We ran r²SCAN on In3Al3As4P2 [Cm] (at 1.5 GPa) and found that its orientationally averaged effective hole mass (harmonic average) is 0.264 mₑ.

We ran PET-MAD-S 1.6 (machine-learned potential) on ScZnBi [No. 139] and found that its G_VRH is 36.10 GPa, its Hill Young's modulus EH is 90.02 GPa, its elastic stiffness c11 is 91.40 GPa, its elastic stiffness c12 is 24.01 GPa, its elastic stiffness c13 is 43.11 GPa and its elastic stiffness c33 is 158.4 GPa.

When Mg2ScAu2Ga2 [R-3m] is calculated with PET-OMat-S (machine-learned potential) (remark: without LO-TO splitting), the highest phonon wavenumber at q = 0 (without LO–TO splitting) is 271 cm^-1.

We ran WC on TlMgSbBr6 [P-31c] (remark: doubtful: it includes the strain energy of another functional's geometry) and found that its total-energy difference E − E(ordered P312) is 0.016 meV/atom.

When CSe2 [No. 136] (relaxed from P41212) is calculated with r2SCAN+D3(BJ), the energy difference ΔE with respect to the P42/mnm phase is -7.17 meV/atom.

We ran HSE06 on Cd2HgZnSe4 [No. 46] and found that its ρ is 6.069 g/cm³, its avg. NN distance rNN is 2.568 Å, its cell length a is 8.527 Å, its b is 8.548 Å and its c-axis length is 12.11 Å.

When C10H18Br2N4O2Sn [No. 2] is calculated with r2SCAN+D3(BJ) (remark: doubtful), the orientationally averaged effective hole mass (harmonic average) is 3.910 mₑ.

We ran CHGNet 0.3.0 (machine-learned potential) on Ti4CoNiAl5 [Pm] (-1% biaxial strain in the (010) plane) and found that its mean atomic volume is 15.5 Å3/atom.

We ran r²SCAN on CrB2 [Cmmm] (spins up-up-down-down) (remark: doubtful: it includes the strain energy of another functional's geometry) and found that its energy relative to the ferromagnetically initialized state is -53.49 meV per Cr atom.

When Ta8Ni3Pt [No. 72] is calculated with EAM (force field), the mean atomic volume is 16.0 Å3/atom.

We ran HSE06 on Au5NiSb [No. 123] (in the Au5NiAs lattice) and found that its bulk modulus is 148 GPa.

When Pb3SeTe2 [Cmmm] (at 2 GPa) is calculated with PET-OMat-S (machine-learned potential), the mean atomic volume is 29.2 Å3/atom.

We ran SevenNet-0+D3(BJ) (machine-learned potential) on C12H12S4 [P21/c] (at 6 GPa) and found that its lowest q = 0 optical phonon frequency ν_opt (minus sign if imaginary) is 32.34 cm^-1.

When AuCu5P [P4/mmm] is calculated with vdW-DF3-opt2, the formation energy is -0.02 eV atom⁻¹.

We ran r²SCAN on Hf3ZrCu4 [No. 123] (remark: doubtful) and found that its formation energy is -0.11 eV atom⁻¹.

When TiNi2Si3 [No. 139] is calculated with LDA, the electronic DOS in a window of about ±0.4 eV centered on the Fermi energy is 0.454 states/eV per atom.

When Cs2PtBi2 [No. 63] (in the Cs2PtSb2 lattice) is calculated with PBEsol, the θD^el is 100.6 K.

We ran rev-vdW-DF2 on Cd2HfZrN4 [No. 10] and found that its me* is 0.22 mₑ.

When Ga5N4P [No. 160] is calculated with PET-MAD-S 1.6 (machine-learned potential), the bulk modulus is 153 GPa.

We ran PBEsol on Au2GaAsSe4 [No. 82] (remark: doubtful: the gap is so narrow that the bands may be inverted) and found that its orientationally averaged effective hole mass (harmonic average) is 1.005 mₑ.

When NbSn4S6Se4 [No. 156] (+1.2% shear deformation between [11-20] and [1-100]) is calculated with r2SCAN+D3(BJ), the avg. NN distance rNN is 2.590 Å, the shortest Nb nearest-neighbour distance is 2.523 Å and the largest Nb–ligand distance in the first coordination shell is 2.657 Å.

We ran WC on Ba3Sc2Bi4 [No. 12] (+1.5% biaxial strain in (100), no Poisson relaxation) and found that its orientationally averaged effective hole mass (harmonic average) is 0.497 mₑ.

We ran HSE06+D3(BJ) on C6H4ClNO [No. 4] (-1% (100) biaxial strain) and found that its theoretical smallest direct gap is 2.106 eV.

When WNiP [No. 189] (uniaxially strained by -3.6% along [0001], zero transverse strain) is calculated with mBEEF, the electronic DOS in a window of about ±0.2 eV centered on the Fermi energy is 0.647 states/eV per atom.

When GeNiSi [Pnma] (on the lattice of GeRuSi) is calculated with LDA, the electronic DOS in a window of about ±0.4 eV centered on the Fermi energy is 0.419 states/eV per atom.

When Ba4PTe2Br [No. 139] is calculated with MS-B86bl, the formation energy is -1.76 eV atom⁻¹.

We ran LDA on V4TiC5 [R-3m] (at 1.5 GPa) and found that its electronic DOS in a window of about ±0.2 eV centered on the Fermi energy is 0.429 states/eV per atom.

We ran PET-OMat-S (machine-learned potential) on B20 NiSi [P213] and found that its mean atomic volume is 11.4 Å3/atom. Measurements on NiSi (Pnma) find a volume of 12.09 Å³/atom (diffraction).

When Sc2H2FBr3 [P3m1] is calculated with rev-vdW-DF2, the mean atomic volume is 16.9 Å3/atom.

When CaAuAl4Ge2 [No. 166] is calculated with PBEsol, the theoretical band gap is 0.00 eV.

We ran HSE06 on Na2Ba2UO2S4 [No. 2] (+3.6% uniaxial strain parallel to [001]) and found that its largest O–ligand distance in the first coordination shell is 1.847 Å.

We ran r2SCAN+D3(BJ) on TiSe2 [No. 166] (+1.6% (0001) biaxial strain) and found that its relative change in the (0001) interplanar spacing is -0.819 %.